Zr4Ir2Co in R-3m, ε_biax = -2% in the (0001) plane by r2SCAN => net spin moment 0.17 μB/atom
SrEuAg2Cu2Ge4 in C222 by HSE06 => net spin moment 0.69 μB/atom
Mn2V2Cr3Ru in Pmmm by rMS-RPBEl (remark: doubtful) => net spin moment 0.28 μB/atom
Ba3FeTa2O9 in P-3m1, +1.5% biaxial strain in the (0001) plane by HSE06 => net spin moment 0.27 μB/atom
Fe4Cu3Pt2 in Imm2 by r2SCAN => net spin moment 1.41 μB/atom
YNi3Si2 in P6/mmm, keeping the YRh3Si2 lattice by HSE06 => net spin moment 0.23 μB/atom
TaMoCo in P3m1 by LDA => net spin moment 0.20 μB/atom
Ca2IrGaO6 in C2/m, ε_biax = -0.75% in the (010) plane by GAM => net spin moment 0.20 μB/atom
Ti3Co4 in I4/mmm by AM05 => net spin moment 0.62 μB/atom
TiV2SSe5 in P3m1 by rev-vdW-DF2 => net spin moment 0.17 μB/atom
CaReF6 in R-3 by PBEsol+SOC => net spin moment 0.36 μB/atom
UPSe in P4/nmm by HSE06 => net spin moment 0.87 μB/atom; vs experiment: UPSe (I4/mmm): saturation moment per atom = 0.3433 μB (5 K, spontaneous moment from easy-axis magnetisation)
Fe4RhPd2Ni in P4/mmm by AM05 => net spin moment 1.61 μB/atom
CdMn2SSe2 in Imm2, keeping the CdZn2SSe2 lattice by r2SCAN => net spin moment 1.67 μB/atom
Y2MnNi4Sb3 in P-4m2 by PBEsol => net spin moment 0.37 μB/atom
Cr3Au5 in Cmmm by r2SCAN (remark: not the ground state) => net spin moment 1.60 μB/atom